Task: estimate the r2SCAN result for Mo5Ru in P4/mmm (on the lattice of Ta5Ru).
Answer: mean NN distance 2.793 Å and average first-shell bond length around the Mo site 2.914 Å

Task: estimate the r2SCAN result for zinc-blende CdS in F-43m (+1% uniaxial strain along [001]).
Answer: atomic volume 25.4 A^3/atom
In experiments on unstrained CdS (F-43m), the volume is 24.81 Å³/atom (diffraction).

Q: What does r²SCAN+rVV10 give for HfS10W4 in C2/m?
A: The W-site bond length averaged over the 6 nearest neighbours is 2.449 Å.

Q: What does r2SCAN give for cubic CaSiO3 perovskite in Pm-3m (+2% uniaxial strain along [001], other dimensions held)?
A: The lowest optical-branch frequency at the BZ center (negative for an imaginary mode) is 208.9 cm⁻¹, the ε_∞ (isotropic average) is 3.559, the directionally averaged long-wavelength refractive index is 1.887 and the birefringence (n_e − n_o) is 0.008.
In experiments on unstrained CaSiO3 (wollastonite, P-1), the refractive index is 1.63 (at 589 nm) and the size of the birefringence is 0.014 (at 589 nm, gamma minus alpha).

Task: estimate the HSE06 result for CdIn2O6Zn2 in R3m (+3% biaxial strain in the (11-20) plane, other dimensions held).
Answer: calculated minimum direct band gap 1.825 eV and average in-plane stress (σ_xx + σ_yy)/2 (tensile > 0) 8.098 GPa

Task: estimate the r²SCAN+rVV10 result for SSe4Sn3Te in Cm.
Answer: calculated electronic band gap 0.70 eV

Q: What does PBEsol give for FeGa2Te4 in P-42m (-1.2% uniaxial strain along [001]) (remark: not the ground state)?
A: The lowest optical-branch frequency at the BZ center (negative for an imaginary mode) is 51.14 cm⁻¹.

Task: estimate the PBEsol result for ordered AlP0.25As0.75 in C2/m.
Answer: density of electronic states g(E) within roughly 0.4 eV on either side of the Fermi level 0.345 states/eV per atom and frequency of the highest optical mode at Γ in the computed cell 304.4 cm⁻¹

Task: estimate the PBEsol result for ordered InAs0.75P0.25 in Cm.
Answer: enthalpy of formation -0.19 eV atom⁻¹

Task: estimate the PET-OMat-S (machine-learned potential) result for C2Cr2Sr in I4/mmm (+0.5% biaxial strain in the (001) plane).
Answer: lowest optical-branch frequency at the BZ center (negative for an imaginary mode) -39.38 cm⁻¹

Task: estimate the HSE06 result for Ca3PbS4 in P4/mmm (at 8 GPa).
Answer: calculated electronic band gap 1.43 eV

Task: estimate the MACE-MPA-0 (machine-learned potential) result for NaCd2InBr6 in R3.
Answer: shear modulus (VRH average) 5.89 GPa, VRH-averaged elastic modulus E 16.21 GPa, c11 31.54 GPa, c12 21.37 GPa, c13 15.68 GPa and c33 28.64 GPa

Q: What does HSE06 give for CrGe4 in Im-3m?
A: The enthalpy of formation is 0.33 eV atom⁻¹.

Task: estimate the PBEsol result for Ge2Rh2Ti in I4/mmm (+2% biaxial strain in the (001) plane).
Answer: calculated electronic band gap 0.00 eV

Q: What does PET-OMat-S (machine-learned potential) give for Ru2WZn in Fm-3m (remark: without LO-TO splitting)?
A: The ω_max(Γ) is 235 cm⁻¹.

Q: What does r²SCAN+D3(BJ) give for InGaSeTe in P3m1 (-0.5% biaxial strain in the (0001) plane)?
A: The a is 4.020 Å, the unit-cell parameter c is 17.07 Å, the volumetric mass density is 5.438 g/cm^3, the mean NN distance is 2.624 Å, the shortest Se–neighbor distance in the first coordination shell is 2.548 Å and the longest Se–X distance (X = first-shell neighbor) is 2.644 Å.

Task: estimate the PBEsol result for Hg2Se4TeZn3 in R3m (+1% biaxial strain in the (0001) plane).
Answer: atomic volume 26.3 A^3/atom

Task: estimate the PET-MAD-S 1.6 (machine-learned potential) result for Ir2RuSi2 in P-3m1 (remark: without LO-TO splitting).
Answer: ω_max(Γ) 375 cm⁻¹

Q: What does r2SCAN give for PtCu3Al4 in P4/mmm?
A: The enthalpy of formation is -0.40 eV atom⁻¹.

Q: What does PET-OMat-S (machine-learned potential) give for Ga2RhRu in P4/mmm?
A: The incompressibility is 189 GPa.

Task: estimate the PET-OMat-S (machine-learned potential) result for MoS2SnTe2 in C2.
Answer: enthalpy of formation -0.20 eV atom⁻¹

Q: What does HSE06 give for AgPdAu6 in I4/mmm?
A: The lowest optical-branch frequency at the BZ center (negative for an imaginary mode) is 58.80 cm⁻¹.

Q: What does rev-vdW-DF2 give for MgPtSc in Cmcm (-4.5% biaxial strain in the (001) plane)?
A: The atomic volume is 18.0 A^3/atom.

Task: estimate the PBEsol result for Hf3Al2B4 in R32 (-0.8% uniaxial strain along [1-100]).
Answer: lowest optical-branch frequency at the BZ center (negative for an imaginary mode) 114.6 cm⁻¹

Q: What does HSE06 give for HfN2STi in I4mm (+0.5% biaxial strain in the (001) plane)?
A: The calculated electronic band gap is 1.71 eV.

Task: estimate the r2SCAN result for BrCl3CsOTa in P1.
Answer: volumetric mass density 4.231 g/cm^3, mean NN distance 2.396 Å, a 3.960 Å, lattice constant b 6.875 Å, unit-cell parameter c 8.176 Å and average first-shell bond length around the Ta site 1.805 Å

Q: What does HSE06 give for CoSi (cobalt monosilicide) in Pnma (-1.2% biaxial strain in the (001) plane)?
A: The calculated electronic band gap is 0.00 eV.

Q: What does HSE06 give for CuInTe2 in I-42d (-0.5% biaxial strain in the (110) plane)?
A: The a is 6.246 Å, the unit-cell parameter c is 12.47 Å, the volumetric mass density is 5.921 g/cm^3, the mean NN distance is 2.654 Å, the shortest Cu–neighbor distance in the first coordination shell is 2.603 Å and the longest Cu–X distance (X = first-shell neighbor) is 2.607 Å.
In experiments on unstrained CuInTe2 (I-42d), a = 6.17 Å (298 K). In experiments on unstrained CuInTe2 (chalcopyrite, I-42d), the density is 6.1 g/cm³.

Q: What does HSE06 give for AuHfTa in P4/nmm?
A: The calculated electronic band gap is 0.00 eV.

Task: estimate the PET-MAD-S 1.6 (machine-learned potential) result for C4SiTa2Ti in P2/m.
Answer: atomic volume 10.4 A^3/atom

Task: estimate the PBEsol result for NbSi4V2W in Pmm2.
Answer: atomic volume 14.0 A^3/atom

Task: estimate the r²SCANh result for MgS3Te2Zn4 in I-4m2 (on the lattice of MgCd4S3Te2).
Answer: calculated electronic band gap 1.76 eV